Benchmark for UFe3B2 (P6/mmm)

Lattice constant a. Calculations give 5.045 Å with GGA-PBEsol and 5.071 Å with r²SCAN. Measurements give 5.051 Å (CeCo3B2 type) and 5.049 Å (X-ray diffraction).

Volume. Calculations give 10.62 Å³/atom with GGA-PBE, 10.28 Å³/atom with GGA-PBEsol, 10.75 Å³/atom with CHGNet 0.3.0 (machine-learned potential), 10.28 Å³/atom with PBEsol+SOC, 10.42 Å³/atom with rSCAN, 10.21 Å³/atom with HSE, 10.21 Å³/atom with SCAN+rVV10 and 10.88 Å³/atom with r²SCAN. In the lab it is 11.04 Å³/atom (diffraction).

Lattice constant c. Calculations give 2.798 Å with GGA-PBEsol and 2.807 Å with r²SCAN. Measurements give 2.997 Å (CeCo3B2 type) and 3 Å (X-ray diffraction).